Simulation summary

formula; space group; case; functional; remark; result; experiment
Mn3AlB; Pm-3m, #221; at a pressure of 10 GPa; PBE; -; net moment 1.10 μB/atom; -
2H-SnS2; -; under uniaxial strain of -1% in the [1-100] direction; PBE+D3(BJ); -; "energy relative to the unstrained cell 0.830 meV/atom; uniaxial stress, positive in tension -1.154 GPa"; -
CoPdGe; P4/nmm, #129; -; PET-OMat-S (machine-learned potential); -; lowest optical phonon at the zone centre (negative if imaginary) 94.38 cm⁻¹; -
Sr3Ti2SnO9; P4/mmm, #123; uniaxial [001] strain of -2.4%, laterally clamped; MACE-MPA-0 (machine-learned potential); -; "energy relative to the unstrained cell 7.620 meV/atom; uniaxial stress, positive in tension -8.320 GPa"; -
Rb2TaNbO6; P4/mmm, #123; [110], [001] shear strain component = +3.6%; PET-OMAD-S (machine-learned potential); -; "energy relative to the unstrained cell 5.350 meV/atom; shear stress 3.699 GPa"; -
SnOS; P213, #198; -; WC; -; computed smallest direct gap 0.312 eV; -
InGaP2; P3m1; -1.5% biaxial strain in the (0001) plane; MACE-MPA-0+D3(BJ) (machine-learned potential); without LO-TO splitting; top optical phonon 371 cm-1; unstrained InGaP2 (alloy, F-43m): highest zone-centre phonon = 372 cm⁻¹ (infrared transmission)
MoAsF; R3m, #160; under uniaxial strain of +2.25% in the [1-100] direction; HSE06; -; computed band gap 1.80 eV; -
Nb5Cu4Si4; I4/m, #87; under biaxial strain of +0.5% in the (001) plane; MACE-MPA-0 (machine-learned potential); -; "energy relative to the unstrained cell 0.647 meV/atom; mean in-plane stress, positive in tension 1.425 GPa"; -
Pt2ZnAg; P4/mmm, #123; -; PBE; without LO-TO splitting; top optical phonon 195 cm-1; -
NbV3O8; Immm, #71; -; PBEsol; -; volume 10.2 Å³/atom; -
Ag5InAsO6; P312, #149; under biaxial strain of +1% in the (0001) plane; PBEsol; -; strain normal to the (0001) plane -0.747 %; -